Within rVV10, a Cr-on-Sn substitution (CrSn) (site 1 of 2) in ZrSn<sub>3</sub>Se<sub>8</sub> in P-1 (1 in every 6 substituted) (remark: doubtful: the moment doesn't fit the electron count, so bands are partly filled on this k-mesh) is found to have a density of states within about 0.4 eV of the Fermi energy of 0.507 states/eV per atom, an electron spin polarization in an energy window around E<sub>F</sub> of 12.80 %, a total spin moment per cell of 2.667 μ_B and a maximum local spin moment of 2.684 μ_B. A Cl-on-O substitution (ClO) in RbAgO<sub>2</sub> in Cmcm (1 in every 16 substituted) was studied in vdW-DF-C09, where its total spin moment per cell equals 1 μ_B and its maximum local spin moment equals 0.320 μ_B. Within DFT-PBEsol, NaSrAs in F-43m is found to have an arithmetic mean of the Voigt and Reuss shear moduli of 17.58 GPa, an aggregate Young's modulus Y (VRH) of 44.45 GPa, an elastic tensor component C<sub>11</sub> of 61.20 GPa, an elastic tensor component C<sub>12</sub> of 16.52 GPa and an elastic tensor component C<sub>44</sub> of 14.97 GPa. Ti<sub>5</sub>C<sub>4</sub>O in R-3m was studied in hybrid DFT (HSE06), where its density of states within about 0.4 eV of the Fermi energy equals 0.295 states/eV per atom. Within DFT-PBEsol, a neutral Cu antisite on the Au site (CuAu) (site 3 of 3) in MnAu<sub>5</sub>Cu<sub>2</sub> in Pbam (supercell size: 32 atoms, reference: pure elements) is found to have an energy of formation of 0.20 eV. Within TASK, Sb<sub>2</sub>SSe<sub>2</sub> in R3m is found to have an orientationally averaged effective hole mass (harmonic average) of 0.833 m₀. Within hybrid DFT (HSE06), a (110)-oriented surface of Bi<sub>2</sub>SeO<sub>6</sub> in Ccce (thickness t = 8.0 Å) is found to have an E<sub>surf</sub> of 0.15 J m-2. The (100) surface of W2CoPt in I4/mmm (3.8 Å film) was studied in MACE-MPA-0 (machine-learned potential), where its E<sub>surf</sub> equals 2.54 J m-2. Within DFT-PBEsol, monoclinic FeAsO4 in P21/c (remark: not the ground state) is found to have a maximum local spin moment of 3.788 μ_B. Measurements on it find an ordered moment of 4.01 μB (for Fe, 4.2 K, time-of-flight neutron powder diffraction). A Ga-on-Pb substitution (GaPb) in SrCaPb in Pnma (1 in every 8 substituted) was studied in DFT (r2SCAN), where its total spin moment per cell equals 0.969 μ_B and its maximum local spin moment equals 0.271 μ_B. Cu<sub>4</sub>SnSiS<sub>6</sub> in Cm was studied in PET-OMat-S (machine-learned potential), where its arithmetic mean of the Voigt and Reuss shear moduli equals 30.94 GPa, its aggregate Young's modulus Y (VRH) equals 81.04 GPa, its maximum zone-centre phonon frequency ω<sub>max</sub> of the modelled cell equals 489.4 cm⁻¹, its mixing energy relative to Cu<sub>2</sub>SiS<sub>3</sub> and Cu<sub>2</sub>SnS<sub>3</sub> in the Imm2 structure equals 1.172 meV per atom, its VRH Poisson's ratio equals 0.310 and its longitudinal sound velocity v<sub>l</sub> (polycrystalline) equals 5.116 km/s. Ta<sub>2</sub>Si<sub>3</sub>C<sub>5</sub> in Cm was studied in DFT (r2SCAN), where its volumetric mass density equals 7.100 g cm⁻³, its nearest-neighbor distance averaged over all atoms equals 1.929 Å, its length of lattice vector a equals 10.50 Å, its lattice parameter b equals 3.191 Å, its c equals 8.096 Å and its lattice angle β of the conventional cell equals 119.2 °.